First-principles data

At the DFT (r2SCAN) level, GeSiH2 (P3m1) shows an atomic volume of 18 Å³ per atom. At the r2SCAN+U level, Mn2GeO4 (Pnma) shows an atomic volume of 12 Å³ per atom. At the r2SCAN+rVV10 level, CoCl₂ (cobalt dichloride) (Imma, No. 74) shows an atomic volume of 20 Å³ per atom. Experimentally, CoCl2 (R-3m) has a volume of 21.09 Å³/atom (diffraction). At the DFT (r2SCAN) level, FeRhIr (P4mm, No. 99) shows an atomic volume of 13 Å³ per atom. According to DFT (r2SCAN), VP2 (C2/m) (no spin) has an atomic volume of 14 Å³ per atom. At the DFT (r2SCAN) level, BaBe₄O₅ (Pmn2₁, No. 31) shows an atomic volume of 11 Å³ per atom. At the r2SCAN+rVV10 level, RbTlS (P6₃/mmc, No. 194) shows an atomic volume of 29 Å³ per atom. At the r2SCAN+U level, Fe₂GaVO₆ (R3, No. 146) shows an atomic volume of 10 Å³ per atom. According to DFT (PBE), Cu3Co4O12 (Im-3) (no spin) has an atomic volume of 9 Å³ per atom. According to DFT (r2SCAN), NaGeOsO₆ (P312, No. 149) has an atomic volume of 13 Å³ per atom. At the DFT (PBE) level, SrMn₂P₂ (P3̄m1, No. 164) shows an atomic volume of 20 Å³ per atom. At the DFT (r2SCAN) level, Li₂RaZn₂O₄ (C2/m, No. 12) shows an atomic volume of 12 Å³ per atom. At the DFT (PBE) level, HgSe (mercuric selenide) (P3₂21, No. 154) shows an atomic volume of 30 Å³ per atom. In experiments on HgSe (F-43m), the volume is 28.07 Å³/atom (diffraction). According to DFT (r2SCAN), RaSrTh₂O₆ (Pmn2₁, No. 31) has an atomic volume of 18 Å³ per atom. According to r2SCAN+U, CdNi₂F₉ (P3, No. 143) has an atomic volume of 12 Å³ per atom. At the DFT (r2SCAN) level, Co₂Al₃Si₃ (I4̄m2, No. 119) shows an atomic volume of 15 Å³ per atom. According to DFT (PBE), dolomite-type BaSn(BO₃)₂ has an atomic volume of 13 Å³ per atom. At the hybrid DFT (HSE06) level, LiSrP (P6̄m2, No. 187) shows an atomic volume of 22 Å³ per atom. At the r2SCANh level, GaAl₃P₄ (P6₃mc, No. 186) shows an atomic volume of 20 Å³ per atom. According to DFT (r2SCAN), ScAlCO (R3̄m, No. 166) has an atomic volume of 12 Å³ per atom. As measured, it has a volume of 11.55 Å³/atom (293 K, diffraction). According to hybrid DFT (HSE06), B2O2NH (C2) has an atomic volume of 11 Å³ per atom. According to r2SCAN+U, Li2Co5O8 (C2/m) has an atomic volume of 9 Å³ per atom. According to DFT (r2SCAN), RbNaO₂ (P6₃/mmc, No. 194) has an atomic volume of 17 Å³ per atom. According to r2SCAN+rVV10, La₂TeO₆ (lanthanum orthotellurate) (P2₁/c, No. 14) (no spin) has an atomic volume of 15 Å³ per atom.